Mn₃Co₆Ga₂Si (space group I4/mmm, tetragonal), -0.5% isotropic strain within the (001) plane by DFT (PBEsol) => lattice parameter a 3.937 Å, c lattice constant 17.00 Å, calculated density 8.648 g/cm³, avg. NN distance rNN 2.408 Å, shortest Ga nearest-neighbour distance 2.436 Å, longest Ga bond length in the first coordination shell 2.454 Å
AuCuSn₈ (space group C222, orthorhombic), -1% isotropic strain within the (001) plane by DFT (PBE) => lattice parameter a 6.580 Å, b-axis length 11.59 Å, c lattice constant 6.582 Å, calculated density 8.008 g/cm³, avg. NN distance rNN 2.811 Å, shortest Au nearest-neighbour distance 2.902 Å
OsCoSb4 (space group P2/m), +2% biaxial strain in the (001) plane by DFT (LDA) => lattice parameter a 5.856 Å, b-axis length 3.307 Å, c lattice constant 6.434 Å, calculated density 9.809 g/cm³, avg. NN distance rNN 2.539 Å, shortest Sb nearest-neighbour distance 2.500 Å
B4N3P (space group Pmm2) by PBE+D3(BJ) => lattice parameter a 2.671 Å, b-axis length 6.678 Å, c lattice constant 4.725 Å, calculated density 2.291 g/cm³, avg. NN distance rNN 1.513 Å
B3Al2Sb5 (space group I-4m2), -0.5% biaxial strain in the (001) plane by DFT (PBE) => lattice parameter a 3.946 Å, c lattice constant 29.11 Å, calculated density 5.093 g/cm³, avg. NN distance rNN 2.404 Å, shortest Al nearest-neighbour distance 2.620 Å, longest Al bond length in the first coordination shell 2.620 Å
BiTe (space group R3̄m, rhombohedral), +1% isotropic strain within the (0001) plane by DFT (PBE) => lattice parameter a 4.886 Å, c lattice constant 9.833 Å, calculated density 8.247 g/cm³, avg. NN distance rNN 3.263 Å, shortest Bi nearest-neighbour distance 3.263 Å, longest Bi bond length in the first coordination shell 3.263 Å [experimental value: unstrained BiTe (tsumoite, P-3m1): density = 8.16 g/cm³ (natural mineral, directly measured)]
Ir₂PtNiSi₄ (space group Amm2, orthorhombic), -2.4% isotropic strain within the (010) plane by DFT (PBEsol) => lattice parameter a 3.481 Å, b-axis length 6.170 Å, c lattice constant 9.763 Å, calculated density 11.89 g/cm³, avg. NN distance rNN 2.371 Å, shortest Ir nearest-neighbour distance 2.415 Å
ThCu₂Sn₂ (space group P4/nmm, tetragonal) by DFT (r2SCAN) => lattice parameter a 4.441 Å, c lattice constant 10.54 Å, calculated density 9.532 g/cm³, avg. NN distance rNN 2.715 Å, shortest Th nearest-neighbour distance 3.354 Å, longest Th bond length in the first coordination shell 3.531 Å
AuCuSn₂ (space group C2/m, monoclinic) by DFT (PBE) => lattice parameter a 22.55 Å, b-axis length 4.300 Å, c lattice constant 5.344 Å, calculated density 9.572 g/cm³, avg. NN distance rNN 2.726 Å, angle β between the conventional lattice vectors a and c 90.01 deg
EuCo2Al9 (space group P6/mmm), at 10 GPa by DFT (PBE) => lattice parameter a 7.654 Å, c lattice constant 3.734 Å, calculated density 4.494 g/cm³, avg. NN distance rNN 2.442 Å, shortest Co nearest-neighbour distance 2.209 Å, longest Co bond length in the first coordination shell 2.486 Å [experimental value: EuCo2Al9 (P6/mmm) at ambient pressure: a = 7.865, c = 3.898 Å (293 K, diffraction)]
ZrSn₂GeO₈ (space group I4̄, tetragonal) by DFT (PBE) => lattice parameter a 5.037 Å, c lattice constant 10.69 Å, calculated density 6.483 g/cm³, avg. NN distance rNN 1.951 Å
SnO₂ (space group C2, monoclinic) by DFT (PBEsol) => lattice parameter a 8.695 Å, b-axis length 14.13 Å, c lattice constant 5.746 Å, calculated density 3.100 g/cm³, avg. NN distance rNN 1.948 Å, angle β between the conventional lattice vectors a and c 113.8 deg [experimental value: SnO2 (tetragonal, P42/mnm): density = 6950 kg/m³ (293 K)]
Fe₂AlB₂ MAB phase by DFT (PBE) => lattice parameter a 2.916 Å, b-axis length 11.02 Å, c lattice constant 2.852 Å, calculated density 5.811 g/cm³, avg. NN distance rNN 2.011 Å [experimental value: a = 2.924, b = 11.033, c = 2.87 Å (polycrystal, on the paper's own axes)]
ReSTe (space group P6̄m2, hexagonal) by r²SCAN+D3(BJ) => lattice parameter a 3.363 Å, c lattice constant 12.97 Å, calculated density 9.042 g/cm³, avg. NN distance rNN 2.547 Å
FeB-type MnB by DFT (PBEsol) => lattice parameter a 5.361 Å, b-axis length 2.963 Å, c lattice constant 4.070 Å, calculated density 6.756 g/cm³, avg. NN distance rNN 1.969 Å, shortest Mn nearest-neighbour distance 2.140 Å [experimental value: a = 5.58, b = 2.98, c = 4.15 Å (room-temperature XRD, on the paper's own axes), density = 6.45 g/cm³ (orthorhombic)]
AgAlO2 (space group R3m), at 3 GPa by DFT (PBE) => lattice parameter a 2.878 Å, c lattice constant 18.28 Å, calculated density 6.340 g/cm³, avg. NN distance rNN 1.985 Å, shortest Al nearest-neighbour distance 1.911 Å, longest Al bond length in the first coordination shell 1.947 Å